SevenNet-0 (machine-learned potential) run on Mg2CoSn (P63/mmc) finished: E_form = -0.09 eV per atom
MS-PBEl run on K2AsOF5 (I4mm) finished: effective mass of electrons = 0.97 mₑ
OFR2 run on Cd3Hg3S4Te2 (P3m1) finished: calculated VBM–CBM gap = 0.00 eV
PBEsol run on FeSi2 (P4/mmm), -0.8% biaxial strain in the (001) plane (remark: without LO-TO splitting) finished: highest phonon wavenumber at q = 0 (without LO–TO splitting) = 554 cm⁻¹
HSE06 run on Rb2Ga2SiGe (P-6m2), +3% biaxial strain in the (0001) plane finished: lowest ω_opt(Γ) (< 0 if imaginary) = 41.52 cm⁻¹
r2SCAN run on GeS2 (Fdd2) (remark: without LO-TO splitting) finished: highest phonon wavenumber at q = 0 (without LO–TO splitting) = 433 cm⁻¹
HSE06 run on lead dichloride (P21/m), (100)-plane biaxial strain: +1.5% finished: volume per atom = 30.8 Å³/atom [measured: unstrained PbCl2 (Pnma): volume = 25.91 Å³/atom (diffraction)]
HSE06 run on Cs2Cu2Cl2IBr (Amm2), uniaxially strained by +4.5% along [001], zero transverse strain finished: calculated direct band gap = 3.201 eV, elastic strain energy = 4.057 meV atom⁻¹, σ (uniaxial, tension positive) = 0.784 GPa
r2SCAN run on chromium diarsenide (C2/m), +3% [001] uniaxial strain finished: volume per atom = 15.4 Å³/atom
PET-OMat-S (machine-learned potential) run on Ga2AlP3 (Cmc21) finished: volume per atom = 20.9 Å³/atom
r2SCAN run on anti-NiAs-type niobium mononitride, uniaxially strained by +1.6% along [0001], zero transverse strain (remark: without LO-TO splitting) finished: highest phonon wavenumber at q = 0 (without LO–TO splitting) = 642 cm⁻¹
HSE06 run on KInF2Cl2 (P4/mmm) finished: calculated direct band gap = 5.056 eV, median optical transition energy = 11.84 eV